DFT results

Q: What does PBE+D3 give for the (0001) GaInO3 surface (R-3) (18.6 Å film)?
A: The conduction band minimum below the vacuum level is 4.09 eV.

Q: What does DFT (PBE) give for the (11-20) surface of AgAl (P-6m2) (7.3 Å film)?
A: The D(E) averaged from about 0.2 eV below to about 0.2 eV above EF is 0.294 states/eV per atom.

Q: What does DFT (PBE) give for the (0001) C40 NbSi2 surface (8.8 Å film)?
A: The D(E) averaged from about 0.2 eV below to about 0.2 eV above EF is 0.790 states/eV per atom.

Q: What does PET-OMat-S (machine-learned potential) give for the (10-10) surface of HfTa2C3 (P-3m1) (8.3 Å film)?
A: The E_surf is 3.45 J/m².

Q: What does rev-vdW-DF2 give for a freestanding sheet of Sn4S3Se (Pm) (2 layers) (remark: doubtful)?
A: The energy of cleavage is 0.47 J/m².

Task: estimate the PBE+D3(BJ) result for a freestanding sheet of GeP (C2/m) (2 layers).
Answer: me* 0.33 m₀

Q: What does PET-MAD-S 1.6 (machine-learned potential) give for the (001) Ag surface (Fm-3m) (10.1 Å film)?
A: The E_surf is 1.04 J/m².
Measurements on Ag (Fm-3m) find a mean surface energy of 1.14 J/m² (crystal-vapour).

Q: What does DFT (PBEsol) give for the (100) AlNaSi surface (P4/nmm) (12.3 Å film)?
A: The E_vac − EF is 3.39 eV.

Q: What does r2SCAN meta-GGA give for Hg3MgLi4 (Im-3m)?
A: The shear sound speed (polycrystalline) is 1.500 km/s and the Debye temperature (elastic) is 190.5 K.

Q: What does rSCAN give for Sn7AlTe8 (I4/mmm) (far pair) (remark: doubtful)?
A: The net spin magnetization integrated over the cell is 0.363 μ_B and the largest local magnetic moment (spin contribution) is 0.047 μ_B.

Task: estimate the rigid-ion Morse (force field) result for polar orthorhombic ZrO2.
Answer: mean atomic volume 11.4 A^3/atom
As measured, ZrO2 (Pca21) has a volume of 11.28 Å³/atom (diffraction).

Task: estimate the PET-MAD-S 1.6+D3(BJ) (machine-learned potential) result for As2S3 (P-1).
Answer: mean atomic volume 24.7 A^3/atom
Experiment gives As2S3 (P-1) a volume of 24.42 Å³/atom (diffraction).